KRb3BeP2 (R3m) was studied in r²SCAN (remark: doubtful), where its hole mass (harmonic mean over directions) equals 2.338 m_e.
Within DD-r²SCANH, I$_{8}$Br$_{3}$Cl (P1, #1) is found to have a theoretical band gap of 2.58 eV.
TaGa (P21/m) was studied in r²SCAN+SOC, where its density of states within about 0.4 eV of the Fermi level equals 0.221 states/eV per atom.
Ni$_{5}$Ti (Cmmm, #65) (-3% uniaxial strain along [001]) was studied in PBEsol, where its density of states within about 0.2 eV of the Fermi level equals 1.045 states/eV per atom, its energy relative to the unstrained cell equals 4.949 meV/atom and its uniaxial stress, positive in tension equals -4.709 GPa.
Within LDA, Pt$_{3}$Rh (P4/mmm, #123) is found to have a volume of 14.4 Å³/atom.
Within r²SCAN+SOC, LiPtTi$_{4}$ (P4/mmm, #123) is found to have a density of states within about 0.2 eV of the Fermi level of 0.543 states/eV per atom.
Within PBE0, SnAg$_{2}$BeTe$_{3}$Se (P1, #1) is found to have a theoretical smallest direct gap of 1.936 eV.
Pd$_{3}$Co (P4/mmm, #123) (+2% biaxial strain in the (001) plane) was studied in CHGNet 0.3.0 (machine-learned potential), where its volume equals 14.4 Å³/atom.
AlB2-type NbB$_{2}$ (P6/mmm, #191) was studied in PBEsol, where its lowest optical phonon at the zone centre (negative if imaginary) equals 434.4 cm⁻¹.
Within SCAN+rVV10, SiO2 (I-42d) (+3% uniaxial strain along [110], other dimensions held) is found to have a theoretical band gap of 6.32 eV. Experiment gives unstrained SiO2 (quartz, P3121) a band gap of 9.0 eV (approximate).
Within PBEsol, Cd5MgSTe5 (P3m1) (remark: without LO-TO splitting) is found to have a top optical phonon of 277 cm-1.
Within PET-MAD-S 1.6 (machine-learned potential), AuCs$_{2}$As (Cmcm, #63) (-1.5% biaxial strain in the (001) plane) is found to have an energy relative to the unstrained cell of 1.959 meV/atom and a mean in-plane stress, positive in tension of -0.534 GPa.
In$_{2}$S$_{3}$ (Fddd, #70) was studied in PET-OMat-S (machine-learned potential), where its volume equals 23.8 Å³/atom. Experimentally, In2S3 (R-3c) has a volume of 21.83 Å³/atom (diffraction).
ZnPb$_{2}$SSe$_{2}$ (Imm2, #44) was studied in HSE06, where its theoretical band gap equals 1.44 eV.
Rh$_{4}$TiCd$_{3}$ (P4/mmm, #123) was studied in PBEsol, where its density of states within about 0.2 eV of the Fermi level equals 0.453 states/eV per atom, its shear modulus (Hill average) equals 60.65 GPa, its Young's modulus (Hill average) equals 163.3 GPa, its elastic constant C11 equals 279.0 GPa, its elastic constant C12 equals 101.4 GPa and its elastic constant C13 equals 155.5 GPa.
Within PBEsol, SnHf$_{2}$SiO$_{8}$ (I$\bar{4}$m2, #119) is found to have a mean electron mass of 0.54 m_e.
Within PBEsol, Pb2CdSnS4 (R-3m) (remark: doubtful: the gap is so narrow that the bands may be inverted) is found to have a hole mass (harmonic mean over directions) of 0.262 m_e.
Within r²SCAN, Au (Fm-3m) (+1.5% uniaxial strain along [001]) (remark: doubtful: the k-mesh, or the interpolation on it, may be too coarse) is found to have a density of 18.65 g/cm³ and a mean transverse strain of -0.718 %. As measured, unstrained Au (fc cubic, Fm-3m) has a density of 19.3 g/cm³ (293 K).
PdY$_{2}$Ge (Amm2, #38) was studied in LDA, where its energy of formation equals -0.95 eV/atom.
Within MACE-MPA-0 (machine-learned potential), HfPtGa (P63/mmc) is found to have a bulk modulus of 156 GPa.
AlN (R3m) (+1.6% uniaxial strain along [0001]) was studied in rSCAN, where its theoretical smallest direct gap equals 4.839 eV. In the lab, AlN (F-43m) shows a smallest direct gap of 5.93 eV (film, spectroscopic ellipsometry).
Within r²SCAN, Be$_{2}$KCsBr$_{6}$ (Cm, #8) (+1.5% biaxial strain in the (100) plane) is found to have a mean electronic relative permittivity of 2.718 and a long-wavelength refractive index (mean over directions) of 1.649.
Within HSE06, In$_{6}$PSb$_{5}$ (C222, #21) is found to have a theoretical smallest direct gap of 0.343 eV.
NaGeAs (R3m, #160) was studied in PBEsol (remark: without LO-TO splitting), where its top optical phonon equals 270 cm-1.